Computed values

optB88-vdW predicts that PbGe2Cl6 (C2/m) (-3% uniaxial strain along [100]) has a hole mass (harmonic mean over directions) of 2.414 m_e. When unstrained C17H15NO4 (P1) is measured, the volume is 10.02 Å³/atom (293 K, diffraction). rVV10 predicts that C17H15NO4 (P1) (+2% biaxial strain in the (001) plane) has a volume of 9.4 Å³/atom. HSE06 hybrid DFT gives chalcostibite CuSbS<sub>2</sub> (Pnma, No. 62) (-3.6% strain applied along the [010] axis) a longest distance from Sb to its first shell of neighbours of 2.546 Å and a mean transverse strain of 0.997 %. DFT (PBEsol) gives PbMn2Cl6 (P-31m) (+2% uniaxial strain along [0001]) a largest spin moment on one atom of 4.399 μB, a magnetocrystalline anisotropy (positive for an easy axis) of -0.044 meV/atom, a magnetocrystalline anisotropy per volume (positive for an easy axis) of -0.283 MJ/m³, an orbital moment of the most magnetic element of 0.005 μB, an energy relative to the unstrained cell of 0.705 meV/atom and a uniaxial stress, positive in tension of 0.522 GPa. DFT (PBEsol) predicts that Pb<sub>4</sub>FeS<sub>2</sub>Te<sub>3</sub> (I4mm, No. 107) has a volume of 28.1 Å³/atom. Experimentally, Kr (solid, Fm-3m) has a band gap of 11.61 eV. SCAN gives Kr (Fm-3m, No. 225) a computed band gap of 8.00 eV. r2SCAN meta-GGA gives Al<sub>2</sub>Mo<sub>5</sub>C<sub>2</sub>N (R-3m, No. 166) (in the Ti<sub>5</sub>Al<sub>2</sub>C<sub>2</sub>N lattice) a density of states within about 0.2 eV of the Fermi level of 0.749 states/eV per atom. HSE06 hybrid DFT predicts that Ga<sub>2</sub>Zr<sub>5</sub>C<sub>3</sub> (R-3m, No. 166) has a density of states within about 0.2 eV of the Fermi level of 0.229 states/eV per atom. HSE06+D3(BJ) gives Zr<sub>2</sub>S<sub>3</sub>Se (Fmm2, No. 42) (pressure: 12 GPa) a computed band gap of 0.00 eV. optB88-vdW gives AlIn<sub>2</sub>As<sub>2</sub>Sb (P-3m1, No. 164) a volume of 24.4 Å³/atom. revTPSS predicts that SnO (Cmce, No. 64) has a hole mass (harmonic mean over directions) of 0.722 m_e. HSE06 hybrid DFT predicts that Sr2BiSbO6 (R-3) has a density of 6.760 g/cm³, a mean distance to the nearest neighbour of 2.130 Å, a lattice constant a of 5.995 Å, a lattice constant c of 14.25 Å and a mean distance from the Sr site to its 6 nearest neighbours of 2.649 Å. HSE06 hybrid DFT predicts that Hf<sub>2</sub>N<sub>2</sub>Se (P6<sub>3</sub>/mmc, No. 194) ((0001) in-plane biaxial strain of +0.8%) has a computed band gap of 1.45 eV. DFT (PBEsol) gives HfWO<sub>4</sub> (P2<sub>1</sub>3, No. 198) a computed band gap of 0.00 eV. DFT (PBEsol) predicts that GaCaAsO (P6<sub>3</sub>mc, No. 186) has a lowest optical phonon at the zone centre (negative if imaginary) of 54.87 cm⁻¹, a mean electronic relative permittivity of 7.958 and a long-wavelength refractive index (mean over directions) of 2.821. evGW@r2SCAN predicts that PdSBr (C2/m) (-1.5% biaxial strain in the (001) plane) has a computed band gap of 2.03 eV. r2SCAN meta-GGA gives NiPt<sub>2</sub>Fe<sub>3</sub>Mn<sub>2</sub> (Pmm2, No. 25) (pressure: 6 GPa) (remark: not the ground state) a density of states within about 0.2 eV of the Fermi level of 0.617 states/eV per atom, a spin polarisation near the Fermi level of -51.28 % and a largest spin moment on one atom of 3.841 μB. revTPSS gives Hg<sub>2</sub>MgS<sub>3</sub> (Cc, No. 9) a mean electron mass of 0.12 m_e. mBEEF gives Sr2BaAsPO8 (R3m) a median energy of the optical transitions of 11.80 eV. HSE06 hybrid DFT gives Ag3PO4 (P-43n) (+1.5% biaxial strain in the (001) plane) a computed band gap of 1.78 eV. r2SCAN meta-GGA predicts that Ruddlesden–Popper V<sub>3</sub>Sr<sub>4</sub>O<sub>10</sub> (remark: not the ground state) has a lattice constant a of 3.838 Å, a lattice constant c of 27.97 Å, a density of 5.345 g/cm³ and a mean distance to the nearest neighbour of 2.082 Å. GW (G₀W₀@r2SCAN) gives HIrS<sub>2</sub> (Pmn2<sub>1</sub>, No. 31) a computed band gap of 1.56 eV. r2SCAN meta-GGA predicts that IrFe<sub>4</sub>Ti (F-43m, No. 216) (remark: doubtful) has a volume of 12.9 Å³/atom. SCAN+rVV10 gives Cd<sub>3</sub>AuSr<sub>4</sub> (Pmm2, No. 25) a density of states within about 0.2 eV of the Fermi level of 0.797 states/eV per atom.